compound & space group & system & functional & remark & result & measured \\
\hline
InGaSc2Al4O12 & P-1 & - & RPBE & doubtful: it includes the strain energy of another functional's geometry & formation energy -2.44 eV per atom & - \\
Sc2InGaSi4O14 & C2 & - & PBEsol & - & volume 11.4 Å³ per atom & - \\
Si2CGe & R3m & V substituting for Si (3-fold site), 1 in 14 & PET-OMat-S (machine-learned potential) & - & substitution energy -0.27 eV & - \\
zinc-blende GaP & F-43m & (110) surface, 3.9 Å film & HSE06@PBE & - & ionization energy 6.03 eV & ionisation energy 5.98 eV (single crystal, (110) face, 1x1 surface) \\
Ru2P(111) surface & #225 & 9.5 Å thin film & r2SCAN+rVV10 & - & work function 4.89 eV & - \\
ordered ZnSe0.5Te0.5(11-20) surface & #160 & 8.4 Å thin film & HSE06@PBE & - & computed smallest direct gap 2.469 eV & bulk ZnSe0.5Te0.5 (alloy, F-43m): band gap 2.3 eV \\
ordered ZnS0.5Se0.5 & #160 & Bi-on-Zn substitution (Bi_Zn) (next to 3 S and 1 Se), 1 of 14 replaced & PBEsol & - & lattice constant a 3.947 Å; lattice constant c 19.20 Å; mean distance from the doped site to its 4 nearest neighbours 2.814 Å; change in volume per atom 3.868 % & - \\
wurtzite AlP(10-10) surface & #186 & 13.5 Å thin film & HSE06 & - & ionization energy 6.15 eV & - \\
InAl5As6 & P3m1 & - & LDA & doubtful: it includes the strain energy of another functional's geometry & formation energy -0.41 eV per atom & - \\
La2Pd4Ga3Al3 & #191 & - & revTPSS & - & density of states within about 0.4 eV of the Fermi level 0.433 states/eV per atom & - \\
TiN & #139 & - & PET-OMAD-S (machine-learned potential) & - & volume 9.3 Å³ per atom & TiN (Fm-3m): volume 9.49 Å³/atom (diffraction) \\
NiHgAl4 & #166 & - & PBEsol & - & density of states within about 0.2 eV of the Fermi level 0.316 states/eV per atom & - \\
PbFCl-type LaOCl & - & S-on-Cl substitution (S_Cl), 1 of 8 replaced & PBE & - & net spin moment of the cell 1 μB; largest spin moment on one atom 0.428 μB & - \\
S-MgCuAl2(001) surface & - & 10.6 Å thin film & r2SCAN & doubtful: it includes the strain energy of another functional's geometry & surface energy 1.56 J/m² & - \\
In6Ga2PAs7 & #6 & Mg-on-Ga substitution (Mg_Ga) (next to 3 As and 1 P), 1 of 4 replaced & LDA & - & computed gap between filled and empty levels 0.000 eV & - \\
NbW2 & Fmmm & (010) surface, 9.1 Å film & PBE & - & work function 4.62 eV & - \\
AlB5N6 & #157 & neutral B monovacancy (V_B) (site 2 of 2), cell size N_atoms = 36 & WC & - & net spin moment of the cell 3 μB; largest spin moment on one atom 0.543 μB & - \\
Sr2HfSnO6 & #87 & - & PBE & without LO-TO splitting & highest zone-center phonon 769 cm⁻¹ & - \\
SrEuSi2Ge2 & #44 & - & r2SCAN & - & magnetic moment 1.14 μB per atom & - \\
CsI3 & #62 & - & r2SCAN & - & formation energy -1.14 eV per atom & formation enthalpy -361 kJ/mol (orthorhombic) \\
GaS & #160 & - & PBE+D3 & - & computed smallest direct gap 1.573 eV & GaS (P63/mmc): smallest direct gap 2.92 eV (modulated reflectance at room temperature) \\
stishovite (SiO2) & P42/mnm & (001) surface, 8.1 Å film & r2SCAN & - & electron affinity 3.72 eV & SiO2 (amorphous): electron affinity 0.9 eV (298 K) \\
L12 Pd3Pt & #221 & - & LDA & doubtful: it includes the strain energy of another functional's geometry & energy of mixing from Pt and Pd in the Fm-3m structure -21.78 meV/atom & - \\
TiPdAlAs & Pmn21 & - & PBEsol & - & density of states within about 0.2 eV of the Fermi level 0.639 states/eV per atom & - \\